First-principles data

Formula & Space group & System & Method & Remark & Result & measured \\
\hline
Sc$_{4}$AsSbBi$_{2}$ & P2/m, #10 & Te incorporated on the Sb sublattice, 1 in 4 & DFT-r2SCAN & - & electronic density of states near the Fermi level (within about 0.4 eV) 0.232 states/eV per atom & - \\
Sn$_{2}$AuLa$_{5}$ & Pbam, #55 & - & DFT-r2SCAN & - & unit-cell edge length a 8.362 angstrom; lattice constant b 13.02 angstrom; lattice constant c 4.880 angstrom & - \\
MoTiNb$_{2}$C$_{4}$(100) surface & I-4m2, #119 & 6.6 Å film & DFT-HSE06 & - & workfunction 3.66 eV & - \\
Zr2TaC2N & P3m1 & (11-20) surface, 8.1 Å film & r²SCAN+SOC & - & computed E$_{gap}$ 0.00 eV & - \\
VB & I41/amd & - & PET-OMat-S (machine-learned potential) & - & volume per atom 9.1 A^3/atom & VB (Cmcm): volume = 9.16 Å³/atom (295 K, diffraction) \\
Al$_{6}$Ni(0001) surface & R-3, #148 & 11.2 Å film & DFT (LDA) & doubtful: it includes the strain energy of another functional's geometry & surface energy γ 1.00 J m⁻² & - \\
Cu$_{3}$Sb & R-3m, #166 & - & MACE-MPA-0 (machine-learned potential) & - & volume per atom 14.9 A^3/atom & - \\
Ni$_{3}$IrCo$_{2}$GeSi$_{5}$ & Pmm2, #25 & - & DFT-PBEsol & - & volume per atom 11.8 A^3/atom & - \\